We ran WC on ilmenite-type VCuO3 (R-3) and found that its computed VBM–CBM gap is 0.77 eV. We ran PBEsol on PbCd4Te2Se3 (Cm) (remark: without LO-TO splitting) and found that its highest optical phonon frequency at Γ is 195 1/cm. We ran optPBE-vdW on VNO2F6 (Cmmm) (under 3 GPa) and found that its cell volume per atom is 11.6 Å^3/atom. When Th2NAsO (P3m1) (+1.5% biaxial (0001) strain at constant perpendicular cell length) is calculated with r2SCAN+D3(BJ)-ATM, the energy difference ΔE with respect to the unstrained lattice is 8.396 meV atom⁻¹ and the average in-plane normal stress (+ tensile, − compressive) is 4.349 GPa. When Sn2Mg2Sr (I4/mmm) (under uniaxial strain of +1.2% in the [110] direction) is calculated with r2SCAN, the softest optical mode frequency at q = 0 (negative if unstable) is 46.25 1/cm. We ran PET-OMat-S+D3(BJ) (machine-learned potential) on HSF (P212121) and found that its softest optical mode frequency at q = 0 (negative if unstable) is 56.34 1/cm. When PtCs2H6 (Fm-3m) is calculated with r2SCAN, the cell volume per atom is 20.1 Å^3/atom. When MoNb5 (Cmmm) (under uniaxial strain of -3.6% in the [010] direction) is calculated with HSEsol (remark: doubtful: differences from other cells or methods may come from unequal k-meshes, smearings or other settings; without LO-TO splitting), the highest optical phonon frequency at Γ is 245 1/cm. We ran LDA on BaBiAsO6 (P312) (on the lattice of SrBiAsO6) (remark: without LO-TO splitting) and found that its highest optical phonon frequency at Γ is 696 1/cm. When CsKS (R-3m) (on the lattice of CsKSe) is calculated with r2SCAN, the avg. NN distance rNN is 3.314 Å and the average distance from the S site to its 8 nearest neighbors is 3.501 Å. We ran MACE-MPA-0 (machine-learned potential) on KNaLiSb (R3m) (remark: without LO-TO splitting) and found that its highest optical phonon frequency at Γ is 263 1/cm. When Sn2CdPbSe4 (C2/m) (-1.5% biaxial strain parallel to (010)) is calculated with PBEsol, the energy difference ΔE with respect to the unstrained lattice is 3.463 meV atom⁻¹ and the average in-plane normal stress (+ tensile, − compressive) is -1.456 GPa. We ran HISS on AuPdSb2 (P-3m1) and found that its cell volume per atom is 21.9 Å^3/atom. We ran LDA on rubidium hexachlorostannate (Rb2SnCl6) (P-3m1) and found that its cell volume per atom is 26.0 Å^3/atom. Experiment gives Rb2SnCl6 (Fm-3m) a volume of 28.94 Å³/atom (diffraction). When Ti2NbPd (Fm-3m) is calculated with SevenNet-0 (machine-learned potential), the softest optical mode frequency at q = 0 (negative if unstable) is 100.2 1/cm. When Zr3SSe3Te2 (P3m1) is calculated with rVV10, the cell volume per atom is 27.3 Å^3/atom.